Computed values

| Compound | Space group | System | Method | Remark | Result | lab value |
|---|---|---|---|---|---|---|
| Y2HfTiO7 | Cm | neutral Li interstitial, 33-atom cell | DFT (PBEsol) | - | computed widest band gap in the vicinity of the Fermi level 4.042 eV; computed occupied-unoccupied gap 0.066 eV | - |
| GeSi3O8 | Cmmm | neutral Ge-on-Si antisite (site 2 of 2), 24-atom cell | PBE0@PBE | - | computed widest band gap in the vicinity of the Fermi level 6.737 eV; computed occupied-unoccupied gap 6.737 eV | - |
| Zn₅S₄Te | I4̄m2, #119 | - | DFT (PBEsol) | - | V/N 21 Å³/atom | - |
| Ga₃TeSe₂ | - | freestanding sheet | HSE06 hybrid DFT | doubtful: the run may have ended in a false, metastable or unconverged electronic or spin state | electron affinity (EA) 3.7 eV | - |
| Hg₃CdTe₄ | Pm3̄m, #221 | - | PET-OMat-S (machine-learned potential) | - | formation energy -0.1 eV per atom | - |
| silica | Cc, #9 | - | DFT (PBE) | - | minimum interatomic distance 1.617 Å | - |
| cubic perovskite cesium cadmium fluoride | - | - | HSE06 hybrid DFT | - | computed widest band gap in the vicinity of the Fermi level 5.298 eV; computed occupied-unoccupied gap 5.298 eV | - |
| Ru₃PbO₈ | Cmmm, #65 | - | optB88-vdW | - | average DOS within approximately ±0.4 eV of the Fermi level 0.619 states/eV per atom | - |
| CdZn₃As₈ | C222, #21 | - | DFT (PBEsol) | - | shear sound speed (polycrystalline) 2.173 km/s; Debye temperature (elastic) 258.4 K | - |
| GeBi2Te4 | R3m | - | r2SCAN meta-GGA | - | computed smallest valence-to-conduction band gap at the same k-point 0.438 eV | GeBi2Te4 (R-3m): band gap 0.2 eV |
| Sn2SSe | R-3m | (11-20) surface, 8.3 Å film | DFT (PBEsol) | - | average distance from each atom to its closest neighbor 2.671 Å; film thickness (nucleus to nucleus) 6.335 Å; minimum interatomic distance 2.634 Å | - |
| FeReAs | P6̄2m, #189 | - | DFT (PBE) | - | average DOS within approximately ±0.4 eV of the Fermi level 0.790 states/eV per atom; spin polarisation near the Fermi level 5.38 %; largest local magnetic moment (spin contribution) 0.367 μ_B | - |
| Ruddlesden-Popper barium orthoplumbate | - | - | DFT (PBEsol) | - | formation energy -2.1 eV per atom | - |
| CoMnP | Pnma, #62 | (0 1 0)-oriented surface, 3.4 Å thick film | PET-OMat-S (machine-learned potential) | - | surface formation energy 2.1 J m-2 | - |
| CrTiP | P6̄2m, #189 | - | DFT-LDA | - | average DOS within approximately ±0.2 eV of the Fermi level 0.548 states/eV per atom | - |
| AlIn₂As₃ | I4̄m2, #119 | (1 0 0)-oriented surface, 4.2 Å thick film | optB88-vdW | - | ionisation energy 5.2 eV | - |